Simulation summary

Task: estimate the BEEF-vdW result for La3Co2Ge4 (C2/m).
Answer: DOS within ~0.2 eV of E_F 0.593 states/eV per atom

Task: estimate the DFT (LDA) result for BeCu3S4 (P-43m).
Answer: DOS within ~0.4 eV of E_F 0.598 states/eV per atom

Task: estimate the DFT (r2SCAN) result for a (110) slab of Pb3Se2Te (P2/m) (11.4-Å-thick slab).
Answer: IP 4.8 eV

Q: What does hybrid DFT (HSE06) give for a neutral Se-on-S antisite (next to 2 Hf and 1 Ti) in a sheet of Hf2TiS4Se2 (27-atom cell)?
A: The EA is 5.2 eV.

Q: What does DFT (LDA) give for the Se_C defect in wurtzite SiC (1 out of 36) (remark: doubtful: it includes the strain energy of another functional's geometry)?
A: The ΔE_sub is 5.5 eV.

Task: estimate the DFT (LDA) result for a (10-10) slab of Mg3ZrCu4 (R-3m) (6.4-Å-thick slab).
Answer: DOS within ~0.2 eV of E_F 0.554 states/eV per atom

Q: What does DFT-PBEsol give for the V_Hf^{0} defect (site 1 of 2) in a sheet of Hf3PtS8 (36 atoms/cell)?
A: The IP is 5.8 eV.

Task: estimate the DFT-PBEsol result for the Ga_C defect in NiC4N6 (P42/mnm) (1 out of 16).
Answer: net spin magnetic moment per cell 7 μB and max. atomic spin moment m_s 1.553 μB

Q: What does OFR2 give for the In_Ta defect (12-fold site) in Ta3B2 (P4/mbm) (1 out of 18) (remark: doubtful: it includes the strain energy of another functional's geometry)?
A: The ΔE_sub is 2.4 eV.

Q: What does DFT (r2SCAN) give for the Bi_Mg^{0} defect in Mg2BiO4 (I41/amd) (28 atoms/cell)?
A: The average outward breathing displacement of the defect's nearest neighbours is -0.009 angstrom and the maximum displacement of a host atom from its unrelaxed position is 0.103 angstrom.

Q: What does hybrid DFT (HSE06) give for Pb substituting for Sn in VSnPt2Se8 (P2/m) (1 in 4) (remark: doubtful: the cells may differ in a second way, such as a distortion that only some of them made, so their differences needn't come from the stated change)?
A: The net spin magnetic moment per cell is 4.152 μB and the max. atomic spin moment m_s is 1.438 μB.

Q: What does DFT (LDA) give for Pb substituting for Bi in SrBi2S4 (R-3m) (1 in 8) (remark: doubtful: the moment doesn't fit the electron count, so bands are partly filled on this k-mesh)?
A: The net spin magnetic moment per cell is 0.507 μB and the max. atomic spin moment m_s is 0.079 μB.

Q: What does DFT (r2SCAN) give for the Ni_Cu defect in LaCuO2 (P63/mmc) (1 out of 8)?
A: The net spin magnetic moment per cell is 1 μB and the max. atomic spin moment m_s is 0.884 μB.

Task: estimate the PET-OMat-S+D3(BJ) (machine-learned potential) result for Hf4Te3SH4Br4 (R3m).
Answer: incompressibility 44 GPa

Q: What does DFT (r2SCAN) give for InGa2P3 (Pmn21)?
A: The lattice constant a is 3.953 angstrom, the b-axis lattice constant is 11.94 angstrom and the unit-cell parameter c is 5.587 angstrom.

Task: estimate the r2SCAN0 result for Ac2SH4 (R-3m).
Answer: computed maximum gap around the Fermi energy 4.534 eV and computed energy of the lowest unoccupied state relative to the highest occupied state 4.534 eV

Task: estimate the hybrid DFT (HSE06) result for HfFe2Al (Immm) (remark: doubtful: the cell isn't fully relaxed).
Answer: magnetic moment per atom 0.3 μ_B/atom

Q: What does HISS give for a (110) slab of La2OSe2 (Cmc21) (4.0-Å-thick slab)?
A: The EA is 2.3 eV.

Task: estimate the N12 result for the (100) surface of CaSnO3 (Pnma) (8.5 Å film).
Answer: IP 6.1 eV
Experiment gives CaSnO3 (Pnma) an ionisation energy of 8.305 eV (film, 12 nm, in situ UPS).

Task: estimate the hybrid DFT (HSE06) result for the (11-20) surface of V2IrC (R3m) (4.2 Å film).
Answer: DOS within ~0.2 eV of E_F 0.687 states/eV per atom

Q: What does HISS give for the Ti_Bi defect in Zn2BiVO6 (P-1) (1 out of 4)?
A: The computed maximum gap around the Fermi energy is 3.535 eV, the computed energy of the lowest unoccupied state relative to the highest occupied state is 3.535 eV, the net spin magnetic moment per cell is 1 μB and the max. atomic spin moment m_s is 0.783 μB.
In experiments on undoped Zn2BiVO6 (P-1), the band gap is 2.4 eV (powder, diffuse reflectance).

Q: What does hybrid DFT (HSE06) give for the Al_In defect in Ba4ZnIn2 (I4/mmm) (1 out of 8)?
A: The ΔE_sub is 0.8 eV.

Q: What does DFT-PBEsol give for a (100) slab of FeRh2Pt (I-4m2) (3.8-Å-thick slab)?
A: The DOS within ~0.2 eV of E_F is 1.508 states/eV per atom, the spin polarization P close to the Fermi level is -2.31 % and the max. atomic spin moment m_s is 3.042 μB.

Q: What does optB88-vdW give for a (101) slab of Nb4Mo (I4/m) (8.8-Å-thick slab)?
A: The DOS within ~0.2 eV of E_F is 1.130 states/eV per atom.